## rhombohedral MgCN$_{2}$ in R$\bar{3}$m
r2SCAN results
mean atomic volume: 10.9 Å³/atom

## orthorhombic NdNiGe$_{2}$ in Cmcm
r2SCAN results
mean atomic volume: 18.5 Å³/atom

## monoclinic Mg$_{3}$TeSe$_{2}$ in Cc
r2SCAN+rVV10 results
mean atomic volume: 28.3 Å³/atom

## ScCo2B2 in I4/mmm
r2SCAN results
mean atomic volume: 10.1 Å³/atom

## rhombohedral Mg$_{2}$Mo$_{3}$O$_{8}$ in R3m
r2SCAN results
mean atomic volume: 11.3 Å³/atom
measured: Mg2Mo3O8 (P63mc): volume = 10.93 Å³/atom (293 K, diffraction)

## Tl4In8Sn3Te19 in C2
r2SCAN+rVV10 results
mean atomic volume: 36.1 Å³/atom

## monoclinic CrTaO$_{4}$ in P2/c
r2SCAN+U results
mean atomic volume: 10.7 Å³/atom

## Ag3SnGe3SiP6 in Fmm2
r2SCAN+rVV10 results
mean atomic volume: 19.9 Å³/atom